Computed values

BaCaAg2Zn2 (P-3m1) / GGA-PBEsol / cell volume per atom: 24.3 Å³ per atom
Al2 B1 Ga1 P4 (No. 156) / optPBE-vdW / cell volume per atom: 18.8 Å³ per atom
Ca1 Ge2 Ru2 Sr1 (No. 99) / rev-vdW-DF2 / cell volume per atom: 22.2 Å³ per atom
Al7 Pt1 (No. 225) / PET-OMat-S (machine-learned potential) / cell volume per atom: 15.6 Å³ per atom
Cd4 Pb1 Se4 Te1 (No. 8) / r²SCAN / cell volume per atom: 31.9 Å³ per atom
Ga2 In1 P1 Sb2 (No. 156), P = 6 GPa / GGA-PBEsol / cell volume per atom: 25.1 Å³ per atom
Pb2Zn3S2Te3 (R3m) / r2SCAN+rVV10 / cell volume per atom: 30.2 Å³ per atom
Mn1 Ta1 Ti2 V1 (No. 42) / GGA-PBEsol / cell volume per atom: 14.5 Å³ per atom
Fe1 Ga2 N3 Zr6 (No. 12) / r²SCAN / cell volume per atom: 16.0 Å³ per atom
B4 magnesium oxide / r²SCAN / cell volume per atom: 11.7 Å³ per atom; vs measured: MgO (Fm-3m): volume 9.34 Å³/atom (296 K, diffraction)
V4Al3 (I4/mmm) / PET-OMat-S (machine-learned potential) / cell volume per atom: 14.5 Å³ per atom
Ga1 Pd1 Y2 (No. 38) / GGA-PBEsol / cell volume per atom: 22.3 Å³ per atom
Cu2 Ge1 Pt3 (No. 65) / HSE / cell volume per atom: 13.9 Å³ per atom
Ir1 Ni1 Pt2 Ta2 Zn2 (No. 21), -1.6% biaxial strain parallel to (001) / SOGGA / cell volume per atom: 14.1 Å³ per atom
anatase-type zirconia / MS-B86bl / cell volume per atom: 14.6 Å³ per atom; vs measured: ZrO2 (P21/c): volume 11.70 Å³/atom (diffraction)
CsInBr2 (R-3m) / mBEEF / cell volume per atom: 44.3 Å³ per atom